Simulation summary

Compound, Symmetry, Case, Method, Remark, Result, experiment
wolframite-type scandium tantalate, P2/c, -, r2SCAN, -, lattice thermal conductivity along a at 300 K by the Boltzmann equation in r2SCAN 9.72 W/(m K); lattice thermal conductivity along b at 300 K by the Boltzmann equation in r2SCAN 6.74 W/(m K); lattice thermal conductivity along c at 300 K by the Boltzmann equation in r2SCAN 11.86 W/(m K); free path beyond which half of the heat is carried at 300 K by the Boltzmann equation in r2SCAN 41.7 nm; mean lattice thermal conductivity with one isotope of each element at 300 K by the Boltzmann equation in r2SCAN 9.45 W/(m K); share of the heat-carrying phonons' scattering that is by four-phonon collisions at 300 K by the Boltzmann equation in r2SCAN 3.3 %, -
AsCuLaO, P4/nmm, -, HSE06, -, formation energy -1.8 eV per atom, -
Bi3S6Sc, P2_1/m, -, r2SCAN, -, bulk modulus 37 GPa, -
CNb3, Pmmn, (031) facet, r2SCAN, -, work function 3.8 eV, -
luzonite-type In0.75Ga0.25As, P-43m, -, "G0W0@r2SCAN, with spin-orbit coupling where it matters, at 300 K", -, density-of-states mass of the holes by G0W0 0.72 mₑ, -
calcium ferrite-type CaAl2O4, Pnma, -, r2SCAN, -, magnetic moment 0.0 μB per atom, -
BiSbTe3, P2_1/m, "temperature: 600, bands: hse06, carriers: electrons, doping: 19", "AMSET without the carriers' screening of phonons (r2SCAN's bands fitted to HSE06's, with spin-orbit coupling)", -, share of polar phonons in the pure crystal's scattering of electrons at 600 K 85 %; rate at which polar phonons scatter electrons in the pure crystal at 600 K 51.1 per ps; conductivity with 10¹⁹ electrons per cm³ at 600 K by AMSET 333 S/cm; Seebeck coefficient with 10¹⁹ electrons per cm³ at 600 K by AMSET -151 μV/K, -
O12WY6, R-3, -, phonons at Γ and the response to a field (r2SCAN), -, "static permittivity, as AMSET was given it 22.5; polar phonon's effective energy 69 meV", -
Ba2OTe, P4/nmm, -, HSE06, -, computed band gap 1.4 eV, "optical gap 2.93 eV (for light polarised perpendicular to c, at an unstated temperature, by optical absorption, on a thin flake of a single crystal)"
AsGaGe2, I-42d, -, QSGW with the vertex, -, band gap by QSGW with the vertex 0.67 eV; least direct gap by QSGW with the vertex 0.67 eV, -
BaZn3Al2, Cmcm, -, "phonons alone in r2SCAN, at 300 K", -, "mean free path of electrons at 300 K in r2SCAN, with any correction for spin-orbit coupling 7.6 nm; phonon-limited resistivity at 300 K 36.27 μΩ cm", -
IP5Sr8, I-4, (110) facet, r2SCAN+rVV10, may be polar, surface energy 0.8 J/m², -
ordered CuGaTe0.5Se1.5, C2, -, HSE06, -, computed band gap 1.3 eV, -
CaNbO3, Pnma, (120) surface, r2SCAN, -, surface energy 1.5 J/m², -
NiGaW2O8, Pc, -, r2SCAN+U, -, shear modulus 87 GPa; Young's modulus 228 GPa, -
ZrFe3Ge2, P63/mmc, -, r2SCAN, -, bulk modulus 134 GPa, -